Computed values

Calculations on 2H-ZnSe with PBE yield a conduction-band effective mass of 0.09 m0. In experiments on ZnSe (F-43m), the electron mass is 0.17 m_e.

Calculations on AlB2-type TaB2 (P6/mmm) with PBEsol yield a shear modulus (VRH average) of 216.7 GPa, a Hill Young's modulus EH of 530.2 GPa, an elastic stiffness constant C11 of 633.4 GPa, an elastic stiffness constant C12 of 142.9 GPa, an elastic stiffness constant C13 of 213.0 GPa and an elastic stiffness constant C33 of 478.9 GPa. Experiment gives it a shear modulus of 228 GPa (powder) and a Young's modulus of 550 GPa.

With PBEsol on HSE06 bands with spin–orbit coupling, we obtain for wurtzite InN (P63mc) a μn (directional avg., T = 300 K) of 4975 cm²/Vs, a mobility of electrons within the basal plane at T = 300 K of 5200 cm²/Vs, an electron mobility along the c axis at 300 K of 4524 cm²/Vs, an average electron mobility in the strained plane at 300 K of 5200 cm²/Vs, an out-of-plane electron mobility at 300 K under in-plane strain of 4524 cm²/Vs and a direction-averaged hole drift mobility at 300 K of 51.79 cm²/Vs. As measured, it has an electron mobility of 3200 cm²/(V s) (wurtzite, 298 K, low doping), an electron mobility of 3100 cm²/(V s) (300 K), an electron mobility of 3200 cm²/(V s) (wurtzite) and a hole mobility of 30 cm²/(V s) (wurtzite, 300 K).

With PBEsol, we obtain for AlSb (F-43m) (+3.6% shear strain between [001] and [110]) (remark: doubtful) a conduction-band effective mass of 0.16 m0. When unstrained AlSb (F-43m) is measured, the electron mass is 0.39 m_e (300 K).